First-principles data

With r²SCAN, static, by perturbation theory, we obtain for RbTl2(IO3)2I in Cm a static Kurtz–Perry effective NLO coefficient d_KP of 5.81 pm/V and a maximum static SHG coefficient for parallel polarizations of 9.49 pm/V.
Calculations on BiB3S6 in P-6c2 with r²SCAN+rVV10 yield a magnetic moment of 0.00 μB per atom.
With r2SCAN, we obtain for RuZn intermetallic in Pm-3m a magnetic moment of 0.57 μB per atom.
In the lab, RbAg5Se3 (P4/nbm) shows a volume of 22.83 Å³/atom (diffraction). Calculations on rubidium silver selenide (RbAg5Se3) in P4/nbm with r²SCAN+rVV10 yield a V/N of 22.2 Å³ per atom.
With r2SCAN, we obtain for technetium antimonide (Tc3Sb7) in Im-3m (remark: the magnetic order is undecided) a magnetic moment of 0.05 μB per atom.
With r2SCAN, we obtain for calcium rhodium boride (CaRh3B2) in P6/mmm a volumetric mass density of 7.89 g/cm3, a decomposition energy ΔE_d (compound minus competing phases) of -10 meV atom⁻¹, a cohesive energy of the solid of 5.82 eV per atom and a DOS(E_F) of 0.18 per eV per atom.
With HSE06, we obtain for elpasolite Cs2NaBiF6 in Fm-3m (remark: without LO-TO splitting) a highest optical phonon frequency at Γ of 448 cm⁻¹.
Calculations on NaW2N2F7 in Cm with r2SCAN yield a V/N of 14.6 Å³ per atom.